First-principles data

Hf2Zr2C3 (space group R3m), C-site Cl (site 3 of 3), 16.7% Cl-doped
functional: DFT-PBEsol
lattice constant a: 3.299 Å
lattice constant c: 33.80 Å
mean distance from the doped site to its 6 nearest neighbours: 2.865 Å
change in volume per atom: 6.445 %

YScN2 (space group C2/m)
functional: DFT-PBEsol
lattice constant a: 10.95 Å
lattice constant b: 3.304 Å
lattice constant c: 5.739 Å
density: 5.262 g/cm³
mean distance to the nearest neighbour: 2.283 Å
β of the conventional cell: 100.1 °

Zr3Si5C8 (space group P-4), Al substituting for Si (site 4 of 4), 1 in 10
functional: DFT (LDA)
lattice constant a: 5.061 Å
lattice constant c: 7.166 Å
mean distance from the doped site to its 4 nearest neighbours: 2.057 Å
change in volume per atom: -4.935 %

Mo3ReS8 (space group Pmm2), S-site Cl (site 1 of 4), 12.5% Cl-doped
functional: PBE+D3(BJ)
lattice constant a: 3.134 Å
lattice constant b: 12.20 Å
lattice constant c: 5.420 Å
mean distance from the doped site to its 3 nearest neighbours: 2.534 Å
change in volume per atom: 0.836 %

Mg4Se3Te (space group Cm), under -1.5% of biaxial strain in the (001) plane ({10-11} on the underlying hexagonal axes)
functional: DFT-PBEsol
lattice constant a: 15.50 Å
lattice constant b: 4.244 Å
lattice constant c: 7.510 Å

bct tin (space group I4/mmm)
functional: DFT-PBEsol
lattice constant a: 3.882 Å
lattice constant c: 3.484 Å
experiment: a = 3.182, c = 5.831 Å (diffraction)

ilmenite-type ZnGeO3 (space group R-3)
functional: DFT-PBE
lattice constant a: 5.042 Å
lattice constant c: 14.06 Å
experiment: a = 4.957, c = 13.86 Å (ilmenite type, high-pressure phase)

B1 sodium fluoride
functional: DFT-PBEsol
lattice constant a: 4.646 Å
density: 2.781 g/cm³
mean distance to the nearest neighbour: 2.323 Å
mean distance from Na to its 6 nearest neighbours: 2.323 Å
experiment: a = 4.62 Å (298 K), density = 2.78 g/cm³ (villiaumite)

ScTi3N4 (space group Cmmm)
functional: DFT-PBEsol
lattice constant a: 6.038 Å
lattice constant b: 8.529 Å
lattice constant c: 3.013 Å

NaLuS2 (space group R-3m), N substituting for S, 1 in 14
functional: DFT-r2SCAN
lattice constant a: 3.846 Å
lattice constant c: 19.79 Å
mean distance from the doped site to its 6 nearest neighbours: 2.687 Å
change in volume per atom: -2.148 %

Li4BaSe2I2 (space group P4/mmm), Bi substituting for Se, 1 in 8
functional: DFT-PBE
lattice constant a: 4.903 Å
lattice constant c: 11.74 Å
mean distance from the doped site to its 4 nearest neighbours: 2.772 Å
change in volume per atom: 2.143 %

Li3Bi (lithium bismuthide) (space group P63/mmc)
functional: DFT-PBEsol
lattice constant a: 4.743 Å
lattice constant c: 8.427 Å

Co2Pd, (110) film, about 7 Å thick ({100} on the underlying cubic axes)
functional: DFT-PBEsol
lattice constant a: 3.682 Å
lattice constant b: 10.53 Å
mean distance to the nearest neighbour: 2.400 Å
height between the outermost atoms: 5.778 Å

MoO3-II (space group P21/m), H substituting for O (site 2 of 3), 1 in 24
functional: r²SCAN+rVV10
lattice constant a: 3.741 Å
lattice constant b: 3.705 Å
lattice constant c: 7.319 Å
mean distance from the doped site to its 2 nearest neighbours: 1.924 Å
change in volume per atom: -0.317 %

inverse spinel magnesium gallate (space group Imma)
functional: DFT-PBEsol
lattice constant a: 5.826 Å
lattice constant b: 5.917 Å
lattice constant c: 8.257 Å

MgY2C2 (space group P-6m2), In substituting for Mg, 1 in 7
functional: DFT-PBEsol
lattice constant a: 3.737 Å
lattice constant c: 7.423 Å
mean distance from the doped site to its 3 nearest neighbours: 2.204 Å
change in volume per atom: 0.353 %